With PET-OMAD-S (machine-learned potential), we obtain for AgYSeS (Cm, no. 8) a shear modulus (Hill average) of 19.85 GPa, a Young's modulus (Hill average) of 52.31 GPa, a highest zone-centre vibration of the computed cell of 275.7 cm⁻¹, an energy of mixing from YAgS2 and YAgSe2 in the C2/m structure of 8.199 meV/atom, a Poisson's ratio (Hill average) of 0.318 and a longitudinal speed of sound in a polycrystal of 3.705 km/s.

Calculations on AlFe (Imma, no. 74) (+2% biaxial strain in the (001) plane) with HSE06 (remark: doubtful: it relaxed to a cell whose proportions differ from the given one's by over 8%) yield a density of states within about 0.2 eV of the Fermi level of 0.303 states/eV per atom, a spin polarisation near the Fermi level of -47.21 %, a largest spin moment on one atom of 2.879 μB, an energy relative to the unstrained cell of 6.499 meV/atom and a mean in-plane stress, positive in tension of 3.587 GPa. When unstrained AlFe (Pm-3m) is measured, the ordered moment is 0 μB (for Fe).

Calculations on 2H-WTe2 with LDA yield a lowest optical phonon at the zone centre (negative if imaginary) of 25.80 cm⁻¹.

Calculations on GaSbSe4 (P-42c) with optB88-vdW yield a volume of 33.1 Å³/atom.

Calculations on NbPd2Al (P4/mmm) (at 6 GPa) with PBEsol yield a lowest optical phonon at the zone centre (negative if imaginary) of 123.8 cm⁻¹.

With r2SCAN+SOC, we obtain for L10 CuAu (P4/mmm, no. 123) (+2% uniaxial strain along [100]) a density of states within about 0.2 eV of the Fermi level of 0.280 states/eV per atom, a mean Fermi velocity of 9.816 10⁵ m/s and a uniaxial stress, positive in tension of 0.309 GPa.

With rVV10, we obtain for Al4In2Se5S (Cm, no. 8) a formation energy of -0.66 eV/atom.

With AM05, we obtain for Mg4S2SeTe (I-42m, no. 121) a calculated smallest direct gap of 2.270 eV.

Calculations on ZrHfH4 (P4/mmm, no. 123) with PBEsol yield a density of states within about 0.4 eV of the Fermi level of 0.205 states/eV per atom, a highest zone-centre vibration of the computed cell of 1354 cm⁻¹ and an energy of mixing from ZrH2 and HfH2 in the I4/mmm structure of -1.555 meV/atom.

Calculations on Mg3SrSi2 (Pn-3m, no. 224) with PBEsol+D3(BJ) (remark: doubtful: it includes the strain energy of another functional's geometry) yield a formation energy of -0.06 eV/atom.

With MACE-MPA-0 (machine-learned potential), we obtain for Ag2AlBS4 (I-4) (+0.75% biaxial strain in the (001) plane) a volume of 19.1 Å³/atom.

With PBEsol, we obtain for GaZnTiTa (I-4m2, no. 119) (on the lattice of ZrTiZnGa) a phonon-limited resistivity at 300 K of 25.8 μΩ cm.

Calculations on MgCN2 (I-42d, no. 122) with LDA yield a calculated band gap of 3.87 eV.

With PBEsol, we obtain for Al3CuMo4 (P3m1, no. 156) a formation energy of 0.13 eV/atom.

With r2SCAN, we obtain for Mo3Nb (Immm, no. 71) a lattice constant a of 3.182 Å, a lattice constant b of 4.497 Å, a lattice constant c of 9.031 Å, a density of 9.786 g/cm³, a mean distance to the nearest neighbour of 2.743 Å and a mean distance from Nb to its 8 nearest neighbours of 2.769 Å.

With EAM (force field), we obtain for ZrGa2-type Al2Ti (+2.25% shear strain between [100] and [001]) an energy relative to the unstrained cell of 1.990 meV/atom and a shear stress of 1.706 GPa.

Calculations on ZnMgTe2 (Pmn21, no. 31) with PBEsol yield a formation energy of -0.59 eV/atom.

With DD-RSH-CAM, we obtain for MgGeO3 (P21/m) a calculated smallest direct gap of 7.119 eV. Experiment gives MgGeO3 (Pbca) an optical gap of 5.68 eV (polycrystal, 295 K, diffuse reflectance).

With HSE06, we obtain for AlLiRb2Cl6 (Fm-3m, no. 225) a lattice constant a of 9.927 Å, a density of 2.835 g/cm³ and a mean distance to the nearest neighbour of 2.601 Å.

Calculations on TaNb2C3 (P-6m2) (on the lattice of TaMo2C3) with WC yield a density of states within about 0.4 eV of the Fermi level of 0.687 states/eV per atom.

Calculations on TiMn2Mg2 (I4/mmm, no. 139) with WC (remark: doubtful) yield a density of states within about 0.2 eV of the Fermi level of 0.825 states/eV per atom, a spin polarisation near the Fermi level of -34.34 % and a largest spin moment on one atom of 2.979 μB.

Calculations on Be2BaP2 (P-3m1, no. 164) with BEEF-vdW yield a volume of 18.8 Å³/atom.

With HISS, we obtain for CuAg2AsTe4 (I-4, no. 82) (+2% biaxial strain in the (110) plane) a volume of 30.3 Å³/atom.

With PET-OMAD-S (machine-learned potential), we obtain for InGa6As5Sb2 (Imm2) (+2% biaxial strain in the (001) plane, other dimensions held) (remark: without LO-TO splitting) a highest zone-center phonon frequency of 243 cm-1.

With AM05, we obtain for ZnMgGe2P4 (I-4, no. 82) (on the lattice of MgCdGe2P4) a calculated band gap of 0.88 eV.

Calculations on B2NP (Pmn21, no. 31) with PBEsol yield a volume of 8.6 Å³/atom.

Calculations on Y2CdSiO6 (R-3, no. 148) with evGW0@PBEsol yield a calculated smallest direct gap of 5.832 eV.

With r2SCAN, we obtain for NbZrB4 (Pmma, no. 51) (2 + 2 superlattice) a phonon-limited resistivity at 300 K of 14.1 μΩ cm.

Calculations on Ag2Au2Mg4SrBa (Amm2, no. 38) with PBEsol yield a density of states within about 0.4 eV of the Fermi level of 0.528 states/eV per atom, a shear modulus (Hill average) of 16.51 GPa, a Young's modulus (Hill average) of 44.42 GPa, a highest zone-centre vibration of the computed cell of 267.3 cm⁻¹, an energy of mixing from BaMg2AuAg and SrMg2AuAg in the I4mm structure of 3.407 meV/atom and a Poisson's ratio (Hill average) of 0.345.

Calculations on Ag2Te (P212121, no. 19) with PET-OMAD-S (machine-learned potential) yield a volume of 22.1 Å³/atom. When Ag2Te (P21/c) is measured, the volume is 22.56 Å³/atom (297 K, diffraction).

With PET-OMat-S (machine-learned potential), we obtain for HgSbAs (R3m) (remark: doubtful: it relaxed to a cell whose proportions differ from the given one's by over 8%) a lowest optical phonon at the zone centre (negative if imaginary) of 32.54 cm⁻¹.

With r2SCAN, we obtain for Al2NiRuTi2 (P-6m2, no. 187) a density of states within about 0.2 eV of the Fermi level of 0.700 states/eV per atom, a Drude plasma energy (mean over directions) of 3.834 eV, a Drude plasma energy (in the basal plane) of 3.629 eV, a Drude plasma energy (along c) of 4.213 eV, a resistivity times mean free path, ρλ (mean over directions) of 12.16 10⁻¹⁶ Ω m² and a resistivity times mean free path, ρλ (in the basal plane) of 13.45 10⁻¹⁶ Ω m².